Simulation summary

| formula | symmetry | case | method | remark | result | expt. |
|---|---|---|---|---|---|---|
| α-NaH₂N | Fddd, orthorhombic | +4.5% uniaxial deformation along [001] | PBEsol+D3(BJ) | doubtful: it relaxed to a cell whose proportions differ from the given one's by over 8% | reciprocal of the direction-averaged inverse hole effective mass 2.721 m_e; strain energy 1.548 meV atom⁻¹; σ (uniaxial, tension positive) 0.929 GPa | - |
| Pb2SnZr3O9 | P-3m1 | on the lattice of Pb2SnTi3O9 | PBE | - | reciprocal of the direction-averaged inverse hole effective mass 0.375 m_e | - |
| WMoSe4 | P-6m2 | -1.6% biaxial strain in the (0001) plane | PBE+D3(BJ) | - | reciprocal of the direction-averaged inverse hole effective mass 1.006 m_e; strain energy 7.645 meV atom⁻¹; average in-plane normal stress (+ tensile, − compressive) -3.865 GPa | - |
| LiLaTi₂O₆ | I4̄2m, tetragonal | P = 3 GPa | PBE | doubtful | reciprocal of the direction-averaged inverse hole effective mass 2.416 m_e | - |
| cuprite Cu₂O | - | - | PBEsol | - | reciprocal of the direction-averaged inverse hole effective mass 0.346 m_e; GH 5.65 GPa; VRH Young's modulus 16.72 GPa; C11 140.1 GPa; C12 125.2 GPa | hole mass = 0.58 m_e (cuprite), shear modulus = 10.3 GPa (single crystal, ultrasonic), Young's modulus = 30.12 GPa (cuprite, 293 K), C11 = 121 GPa, C12 = 105 GPa |
| tausonite (SrTiO₃) | - | - | PBEsol | doubtful | reciprocal of the direction-averaged inverse hole effective mass 1.123 m_e | - |
| GaSc₃O₆ | R3, rhombohedral | under biaxial strain of -2% in the (0001) plane | r2SCAN | - | reciprocal of the direction-averaged inverse hole effective mass 2.373 m_e; strain energy 11.58 meV atom⁻¹; average in-plane normal stress (+ tensile, − compressive) -8.094 GPa | - |
| Mg₂Cd₂Se₃Te | P3m1, trigonal | - | PBEsol | - | reciprocal of the direction-averaged inverse hole effective mass 0.397 m_e; GH 13.76 GPa; VRH Young's modulus 37.57 GPa; C11 65.90 GPa; C12 39.13 GPa | - |
| W2MoO9 | Cmmm | +2% biaxial strain in the (010) plane | PBE | doubtful: the gap is so narrow that the bands may be inverted | reciprocal of the direction-averaged inverse hole effective mass 1.989 m_e | - |
| Ti₂ZrO₆ | Immm, orthorhombic | - | r2SCAN | doubtful | reciprocal of the direction-averaged inverse hole effective mass 0.617 m_e | - |
| GeC₂O₆ | C2, monoclinic | - | PBE | - | reciprocal of the direction-averaged inverse hole effective mass 2.063 m_e | - |
| ordered W₀.₅Mo₀.₅O₃ | Pm, monoclinic | - | rev-vdW-DF2 | doubtful | reciprocal of the direction-averaged inverse hole effective mass 1.774 m_e | - |
| Al₂TaNbN₄O₂ | P1, triclinic | under biaxial strain of +2% in the (001) plane | PBE | doubtful | reciprocal of the direction-averaged inverse hole effective mass 2.646 m_e | - |
| ordered MoSe₀.₅S₁.₅ | - | 2D form, uniaxial ε = -1.2% along the shortest lattice translation | GLLB-SC | - | reciprocal of the direction-averaged inverse hole effective mass 0.599 m_e | - |
| PbZnNCl | P3m1, trigonal | - | rev-vdW-DF2 | - | reciprocal of the direction-averaged inverse hole effective mass 1.153 m_e | - |
| K₂PtC₂ | P3̄m1, trigonal | under biaxial strain of -2% in the (0001) plane | GLLB-SC | doubtful: the differences between the cells may be largely numerical noise or rounding | reciprocal of the direction-averaged inverse hole effective mass 0.566 m_e | - |